DFT results

compound & space group & case & experiment & functional & result \\
\hline
LiPt$_3$ & Pm$\bar{3}$m, No. 221 & - & - & GGA-PBEsol & K$_0$ 214 GPa \\
strontium nitride chloride & R$\bar{3}$m, No. 166 & - & - & GGA-PBEsol & Voigt–Reuss–Hill shear modulus 32.12 GPa; Hill-averaged Young's modulus 80.25 GPa; c$_{11}$ 102.6 GPa; c$_{12}$ 31.55 GPa; c$_{13}$ 29.83 GPa \\
NiPtAl & I4mm, No. 107 & - & - & GGA-PBEsol & ρ$_{0λ}$ averaged over transport directions 9.677 10⁻¹⁶ Ω m²; basal-plane resistivity scaling figure of merit (ρ$_{0λ}$) 9.642 10⁻¹⁶ Ω m²; ρ$_0$ × λ (∥ c) 9.748 10⁻¹⁶ Ω m²; Poisson's ratio from the Hill-averaged bulk and shear moduli 0.340; aggregate compressional wave velocity V$_P$ 5.023 km s⁻¹; aggregate shear-wave velocity V$_S$ 2.476 km s⁻¹ \\
tetragonal titanium(II) hydride & - & at 5 GPa & TiH2 (Fm-3m) at ambient pressure: resistivity = 71 μΩ cm (polycrystal, 298 K, AC impedance at 10 Hz) & GGA-PBEsol & intrinsic resistivity at 300 K 20 μΩ·cm \\